compound	symmetry	case	method	remark	result	measured
ordered In0.75Ga0.25Se0.5S0.5	P3m1, no. 156	-	PET-OMat-S+D3(BJ) (machine-learned potential)	-	GH 15.81 GPa; Hill-averaged Young's modulus 40.43 GPa; elastic tensor component C11 74.18 GPa; elastic tensor component C12 23.84 GPa; elastic tensor component C13 12.62 GPa; elastic tensor component C33 41.81 GPa	-
PdTe2	Pa-3	-	SCAN	doubtful: it includes the strain energy of another functional's geometry	formation energy from the elements -0.34 eV per atom	PdTe2 (P-3m1): formation enthalpy = -75.75 kJ/mol (298.15 K, solution calorimetry)
PbCdTe2	R-3m, no. 166	-	LDA	-	lowest q = 0 optical phonon frequency ν_opt (minus sign if imaginary) 65.56 cm-1	-
ZnMn2O4	Imma, no. 74	(001)-plane biaxial strain: +0.5%	MS2	-	theoretical electronic band gap 0.26 eV	ZnMn2O4 (spinel, I41/amd): band gap = 1.7 eV (p-type)
6H-ZnS	P63mc, no. 186	(0001)-plane biaxial strain: -3%	PBE	-	V/N 19.3 Å^3/atom	unstrained ZnS (16-layer polytype, P63mc): volume = 19.78 Å³/atom (diffraction)
CaH2	P42/mnm, no. 136	-	HSEsol	-	theoretical smallest valence-to-conduction band gap at the same k-point 3.681 eV	-
LaNbO4	P-4m2, no. 115	-	LAK	-	V/N 13.0 Å^3/atom	LaNbO4 (C2/c): volume = 13.95 Å³/atom (diffraction)
AuAlAsCl	R3m, no. 160	-	SevenNet-0 (machine-learned potential)	without LO-TO splitting	top zone-centre optical mode 370 cm-1	-
TaW2SnSe3S5	P3m1	+1.6% biaxial strain in the (0001) plane	PBE+D3(BJ)	doubtful: the k-mesh, or the interpolation on it, may be too coarse	c lattice constant 24.65 Å; ρ_calc 7.300 g/cm³; mean nearest-neighbour distance 2.512 Å; out-of-plane strain ε⊥ for the (0001) orientation -1.195 %	-
ordered SnS0.25Se0.375Te0.375	Pmm2, no. 25	-	PBE	-	V/N 29.8 Å^3/atom	-
V5CN4	R-3m, no. 166	biaxially strained by +2% in the (11-20) plane, cell otherwise fixed	r2SCAN	-	mean nearest-neighbour distance 2.061 Å; minimum first-shell coordination distance d_min of N 2.064 Å; d_max from N to its first coordination shell 2.179 Å	-
FeCoMn2	Fm-3m, no. 225	-	PBE	-	density of states within about 0.2 eV of the Fermi energy 0.922 states/eV per atom; avg. Fermi velocity vF 2.677 10⁵ m/s; spin polarization around the Fermi energy 76.83 %; maximum site-projected spin moment 2.296 μ_B	-
NaCl-type RbI	-	-	PBE	-	V/N 52.6 Å^3/atom	volume = 49.21 Å³/atom (diffraction)
MgAg2	Immm, no. 71	-	PBEsol	-	V/N 17.2 Å^3/atom	-
WTaP2I2	P-6m2, no. 187	-	LDA	-	density of states within about 0.2 eV of the Fermi energy 0.832 states/eV per atom	-
BiTe	P63/mmc, no. 194	atoms initially in the NiAs-type arrangement	PET-OMat-S (machine-learned potential)	doubtful: it includes the strain energy of another functional's geometry	ΔE (vs. P-3m1 phase) 164.7 meV atom⁻¹	-
Mg4H7F	Amm2	-1.5% uniaxial strain along [010]	PBE	-	theoretical smallest valence-to-conduction band gap at the same k-point 4.740 eV	-
In2TlGaTe4	I222	-	PBEsol	-	d_max from In to its first coordination shell 3.564 Å	-
AuCuSbBi	P3m1, no. 156	-	PET-OMat-S (machine-learned potential)	-	lowest q = 0 optical phonon frequency ν_opt (minus sign if imaginary) 53.55 cm-1	-
TiSiC2	P63mc, no. 186	-	PET-MAD-S 1.6 (machine-learned potential)	-	GH 93.25 GPa; Hill-averaged Young's modulus 239.1 GPa; elastic tensor component C11 339.7 GPa; elastic tensor component C12 111.9 GPa; elastic tensor component C13 119.3 GPa; elastic tensor component C33 271.9 GPa	-
ordered Ta0.2Nb0.8P	C2/m, no. 12	-	r2SCAN	doubtful: it includes the strain energy of another functional's geometry	formation energy from the elements -0.67 eV per atom	-
kesterite-type Cu2ZnSnSe4	-	(001)-plane biaxial strain: +1%	PBE	-	a-axis length 5.827 Å; c lattice constant 11.39 Å; ρ_calc 5.384 g/cm³; mean nearest-neighbour distance 2.475 Å; minimum first-shell coordination distance d_min of Zn 2.504 Å; d_max from Zn to its first coordination shell 2.504 Å	unstrained Cu2ZnSnSe4 (tetragonal, I-4): a = 5.693, c = 11.33 Å, density = 5.689 g/cm³
CaSnO3	R-3	+1% uniaxial strain along [0001]	rev-vdW-DF2	-	ΔE vs. the undeformed cell 0.577 meV atom⁻¹; applied uniaxial stress (σ > 0 for tension) 1.356 GPa	-
Mg2Sb3AsO12	Cmm2, no. 35	-	PBEsol	-	formation energy from the elements -1.75 eV per atom	-
hexagonal diamond Si	-	biaxially strained by -2.25% in the (0001) plane, cell otherwise fixed	SCC-DFTB (tight binding)	without LO-TO splitting	top zone-centre optical mode 521 cm-1	unstrained Si (4-layer polytype, P63/mmc): highest zone-centre phonon = 516 cm⁻¹ (powder, Raman at room temperature)
ordered Mg0.6Zn0.4O	R-3m, no. 166	-3% [1-100] uniaxial strain	PBE0+D4	-	theoretical smallest valence-to-conduction band gap at the same k-point 4.956 eV	-
Na6PBi	R-3m, no. 166	(0001)-plane biaxial strain: +1.2%	PBEsol	-	theoretical electronic band gap 0.00 eV	-
Ni3Ag3Ga2	Pmmm, no. 47	-	MACE-MPA-0 (machine-learned potential)	-	formation energy from the elements -0.02 eV per atom	-
In3Ag3P2	Pmmm	on the lattice of Na3Ag3P2	PBEsol	-	density of states within about 0.2 eV of the Fermi energy 0.527 states/eV per atom	-
WMoSi4	C2/m	+1% uniaxial strain along [100]	PBEsol	-	a-axis length 8.542 Å; unit-cell edge length b 3.194 Å; c lattice constant 6.403 Å; ρ_calc 8.068 g/cm³; mean nearest-neighbour distance 2.604 Å; minimum first-shell coordination distance d_min of W 2.606 Å	-
L12 Cu3Ag	Pm-3m, no. 221	(001)-plane biaxial strain: -1%	PBEsol	-	V/N 12.6 Å^3/atom	-
LuScO3	P3m1, no. 156	-	PBEsol	-	hole effective mass mh* harmonically averaged over directions 0.853 mₑ	-